Computed values

HSE06+D3 run on ordered PtSe1.5S0.5 in No. 10 finished: avg. distance from S to its 3 NNs = 2.393 Å, avg. distance from Se to its 3 NNs = 2.488 Å
r2SCAN+rVV10 run on MoBr4 (molybdenum tetrabromide) in No. 12, Cl substitutional on Br (site 1 of 3), 1/24 substitution finished: total spin moment per cell = 6 μ_B, largest single-site spin moment (m_max) = 0.866 μ_B
DFT (r2SCAN) run on Ag1 O2 Tl1 in No. 166, (11-20) facet, t_film = 8.6 Å finished: ionization energy = 5.3 eV
DFT (PBEsol) run on ordered Li2Si0.5Ge0.5S3 in No. 8 finished: absorption edge at α = 10 μm⁻¹ = 3.604 eV, 589 nm reflectivity = 18.37 %, index of refraction at 589 nm = 2.498, imaginary part of the refractive index at 589 nm = 0.057, index of refraction at 193 nm = 2.379, imaginary part of the refractive index at 193 nm = 1.544
DFT (r2SCAN) run on Cs3NaPb4 in P21/m, Sb substituting for Pb (5-fold site), 1 in 16 (remark: doubtful) finished: substitution energy E_sub = 0.0 eV
HSE12s+SOC run on O3 Os1 Tl1 in No. 148, (10-11) facet, t_film = 9.0 Å finished: calculated band-gap energy = 0.9 eV
DFT (PBEsol) run on Y2Hf2N3 in C2/m, (010) surface, 5.0 Å film finished: electron work function = 3.0 eV
vdW-DF3-opt1 run on tetragonal yttrium disilicide, Cd substitutional on Si, 1/20 substitution finished: near-Fermi-level density of states (DOS, window half-width ≈ 0.4 eV) = 0.420 states/eV per atom
DFT (r2SCAN) run on Cl6 Nb1 Rb1 in No. 166, (11-20) facet, t_film = 4.8 Å finished: specific surface energy = 0.1 J/m2
DFT (r2SCAN) run on Ti4AgAl5 in P4/mmm finished: formation energy = -0.4 eV per atom
DD-r2SCANH run on chalcopyrite zinc tin phosphide, Br substitutional on P, 25% Br substitution finished: calculated largest energy gap near the Fermi level = 0.686 eV, calculated energy gap between occupied and unoccupied states = 0.686 eV [experiment: undoped ZnSnP2 (I-42d): band gap 1.68 eV]
HISS run on Be2 Mg1 Te3 in No. 9, (010) facet, t_film = 6.3 Å finished: calculated minimum direct band gap = 2.983 eV
hybrid DFT (HSE06) run on Ga2 S2 Te1 in No. 109, Mo substitutional on Ga, 1/16 substitution finished: lattice constant a = 7.185 Å, c-axis length = 10.32 Å, lattice volume change on a per-atom basis = 1.044 %
r2SCAN+SOC run on C2 Hf4 N5 Ti3 in No. 160 finished: near-Fermi-level density of states (DOS, window half-width ≈ 0.4 eV) = 0.302 states/eV per atom
DFT (LDA) run on triclinic bismuth tantalate, Sb substitutional on Bi (site 2 of 2), 1/4 substitution (remark: doubtful: it includes the strain energy of another functional's geometry) finished: substitution energy E_sub = 0.4 eV
DFT (r2SCAN) run on F6 Mn1 Ni1 in No. 148 finished: lattice constant a = 4.904 Å, c-axis length = 13.15 Å, crystallographic density Dx = 4.140 g/cm3, nearest-neighbor distance averaged over all atoms = 1.836 Å, smallest interatomic separation = 1.816 Å [experiment: a = 4.91, c = 13.17 Å (LiSbF6 type)]
DFT (r2SCAN) run on Zr2AuAg in I4/mmm, (100) surface, 10.6 Å film finished: specific surface energy = 1.5 J/m2
r2SCAN+rVV10 run on MnTe2 in P-3m1 finished: near-Fermi-level density of states (DOS, window half-width ≈ 0.4 eV) = 0.389 states/eV per atom, near-EF spin polarization = 63.22 %, largest single-site spin moment (m_max) = 3.699 μ_B [experiment: MnTe2 (cubic, Pa-3): ordered moment 5 μB (for Mn, 4.2 K)]
SCAN+rVV10 run on Ag3AsS4 (silver thioarsenate) in No. 121, Se substitutional on S, 1/32 substitution (remark: doubtful: it includes the strain energy of another functional's geometry) finished: substitution energy E_sub = 0.3 eV
hybrid DFT (HSE06) run on C1 Hf4 N3 in No. 12, neutral vacancy on the N sublattice (site 4 of 4), simulation box of 48 atoms finished: near-Fermi-level density of states (DOS, window half-width ≈ 0.4 eV) = 0.216 states/eV per atom
HSEsol run on CaYPt2 in Fm-3m, (110) surface, 12.1 Å film finished: electron work function = 3.1 eV
HISS run on La1 Mg4 Y1 in No. 216, Hf substitutional on Y, 1/8 substitution finished: near-Fermi-level density of states (DOS, window half-width ≈ 0.4 eV) = 0.773 states/eV per atom
DFT (PBEsol) run on Ga2 La1 Rh3 in No. 191 finished: near-Fermi-level density of states (DOS, window half-width ≈ 0.4 eV) = 0.529 states/eV per atom
HSE12 run on MoP (molybdenum phosphide), slab cut parallel to the (110) plane, t ≈ 8 Å, outermost P atoms replaced with N finished: calculated band-gap energy = 0.0 eV